Computed values

Calculations on a sheet of Hf2TiS2Se4 in C2/m (2 layers) with HSE06+D3 yield a computed energy gap of 0.90 eV. With vdW-DF3-opt2, we obtain for Pd$_3$In in Fmmm a mean atomic volume of 16.0 Å3/atom. As measured, RbCuCl3 (Pbcn) has a volume of 25.63 Å³/atom (diffraction). With PET-OMat-S (machine-learned potential), we obtain for rubidium copper trichloride (RbCuCl$_3$) in I4/mcm a mean atomic volume of 26.0 Å3/atom. With r2SCAN+rVV10, we obtain for the (11$\bar{2}$0) facet of MgPbS$_2$ in R$\bar{3}$m (5.8 Å film) an E$_{surf}$ of 0.85 J m⁻². With r2SCAN meta-GGA, we obtain for a neutral vacancy on the Ca sublattice in CaMg$_4$Rh in Pmma (48-atom cell) a D(E) averaged from about 0.4 eV below to about 0.4 eV above E$_F$ of 0.507 states/eV per atom. With HISS+SOC, we obtain for a 2D sheet of TlCl$_2$Br in Cm (1 layer) (remark: doubtful) an electron affinity (EA) of 5.03 eV. With PBE0, we obtain for Mg2Hg2ZnCd3S8 in Pm a computed energy gap of 2.53 eV. With r2SCAN meta-GGA, we obtain for the (100) facet of HfVO$_4$ in C2/m (18.1 Å film) a VBM depth below vacuum of 5.16 eV. With DFT (PBEsol), we obtain for the (101) facet of Zr$_4$CuAs in P4/mcc (4.1 Å film) a D(E) averaged from about 0.2 eV below to about 0.2 eV above E$_F$ of 1.099 states/eV per atom. With PET-OMat-S (machine-learned potential), we obtain for a Nb substitutional on Mo in W$_2$MoAl in Ama2 (1 in 8) an energy of substitution of 0.02 eV. Calculations on the (001) facet of CrNiP in Pnma (6.7 Å film) with optPBE-vdW (remark: not the ground state) yield a D(E) averaged from about 0.2 eV below to about 0.2 eV above E$_F$ of 0.830 states/eV per atom, a spin polarization near E$_F$ of 16.42 % and a largest on-site spin moment of 2.851 μB. Calculations on Y$_2$Pt$_3$ZnCd$_2$ in Cm with r2SCAN meta-GGA yield a D(E) averaged from about 0.4 eV below to about 0.4 eV above E$_F$ of 0.434 states/eV per atom.